rock-salt NbC (Fm-3m); OFR2 (remark: the same as without the splitting, since it is a metal in OFR2); highest Γ-point phonon frequency including LO-TO splitting: 521 1/cm
rock-salt samarium monotelluride (#225), explicit 4f valence electrons; DFT-PBE; lattice parameter a: 6.498 Å [experiment: a = 6.593 Å (NaCl type, powder, 300 K, X-ray diffraction)]
Bi2WO6 (Pca21); rVV10; lattice parameter a: 5.538 Å; b-axis length: 16.717 Å; unit-cell parameter c: 5.537 Å [experiment: a = 5.42 Å (russellite, on the paper's own axes)]
double perovskite Sr$_2$YbNbO$_6$; r²SCAN+D4; atomic volume: 14 A^3/atom [experiment: volume = 13.83 Å³/atom (295 K, diffraction)]
C15 HfZn$_2$ (#227); DFT-HSE06; atomic volume: 17 A^3/atom [experiment: volume = 16.34 Å³/atom (diffraction)]
cesium silver bismuth chloride double perovskite (#225); DFT-HSE06; lattice parameter a: 10.893 Å [experiment: a = 10.775 Å (powder X-ray diffraction at room temperature)]
rhombohedral cesium germanium bromide; r²SCAN0; lattice parameter a: 7.968 Å; unit-cell parameter c: 10.175 Å [experiment: a = 7.905, c = 9.976 Å (powder X-ray diffraction)]
Na3Sn2ClF6 (R-3c), on the r2SCAN structure; G0W0 from r²SCAN, plus r²SCAN's shift by spin-orbit coupling; calculated band gap E$_g$: 5.8 eV [experiment: optical gap = 3.88 eV (UV-vis-NIR diffuse reflectance edge)]
karelianite (vanadium sesquioxide); optB88-vdW; longitudinal sound velocity: 8.23 km/s; S-wave velocity V$_S$: 4.39 km/s; Debye temperature: 676 K [experiment: longitudinal speed of sound = 7.517 km/s (α-Al2O3 type (trigonal), single crystal, 273 K, Hill average, ultrasonic pulse), transverse speed of sound = 4.058 km/s (α-Al2O3 type (trigonal), single crystal, 273 K, Hill average, ultrasonic pulse), Debye temperature = 621.3 K (α-Al2O3 type (trigonal), single crystal, 273 K, from elastic constants, from Hill average moduli, ultrasonic pulse)]
thortveitite-type manganese pyrophosphate, at the r2SCAN+U geometry; DFT-HSE06 (remark: on the structure from r²SCAN+U); ε$_∞$: 2.90
CsGdHgSe3 (Cmcm); LAK; lattice parameter a: 4.388 Å; b-axis length: 16.160 Å; unit-cell parameter c: 11.354 Å [experiment: a = 4.276, b = 15.877, c = 11.114 Å (153 K, diffraction, on the paper's own axes)]
β-nickel monoaluminide; DFT-r2SCAN; lattice parameter a: 2.868 Å [experiment: a = 2.89 Å (CsCl type, phase in Cr-NiAl eutectic)]
CdI2-type titanium dichloride; HSE06+D3 (remark: it relaxed far from the starting structure); calculated direct gap E$_g$^dir: 2.66 eV
rock-salt HfN (Fm-3m); r²SCAN+D3; longitudinal sound velocity: 6.08 km/s; S-wave velocity V$_S$: 3.48 km/s; Debye temperature: 504 K [experiment: Debye temperature = 421 K (calorimetric)]
wolframite-type zinc tungstate; DFT (LDA) (remark: of the electrons alone, at long wavelengths); refraction index: 2.35; double refraction: 0.162 [experiment: refractive index = 2.19 (single crystal, at 633 nm)]
Tl$_3$AsS$_4$ fangite; HSEsol; calculated direct gap E$_g$^dir: 2.27 eV [experiment: band gap = 1.8 eV]